According to MACE-MPA-0 (machine-learned potential), monoclinic Ni7Zr2 in C2/m, monoclinic has an E_f of -0.4 eV per atom. In the lab, it shows a formation enthalpy of -366 kJ/mol (by direct synthesis calorimetry).